Task: estimate the DFT (PBE) result for In₄PAsSb₂ (space group P3m1, trigonal).
Answer: volume 32 Å³ per atom

Task: estimate the PBE+D3(BJ) result for chalcopyrite CuTlSe₂.
Answer: volume 26 Å³ per atom
In experiments on it, the volume is 24.81 Å³/atom (diffraction).

Task: estimate the EAM (force field) result for Co3Ni4Cu3 (space group P3m1) (-1% biaxial strain in the (0001) plane).
Answer: volume 11 Å³ per atom

Q: What does MACE-MPA-0 (machine-learned potential) give for chromium tantalate (CrTaO₄) (space group Cmmm, orthorhombic) ((001) biaxial strain, ε = -3%)?
A: The volume is 11 Å³ per atom.

Task: estimate the DFT (PBE) result for ordered Hf₀.₂₅Zr₀.₇₅O₂ (space group Amm2, orthorhombic).
Answer: volume 11 Å³ per atom

Q: What does DFT (PBE) give for Li₂FeTe₂ (space group P-4m2, tetragonal) (remark: not the ground state)?
A: The volume is 26 Å³ per atom.

Q: What does DFT (r2SCAN) give for KLaRu₂O₆ (space group I-42m, tetragonal) ((001) biaxial strain, ε = +1.5%)?
A: The volume is 12 Å³ per atom.

Task: estimate the PET-OMat-S+D3(BJ) (machine-learned potential) result for ordered MoS₁.₅Se₀.₅ (space group P2₁/m, monoclinic).
Answer: volume 18 Å³ per atom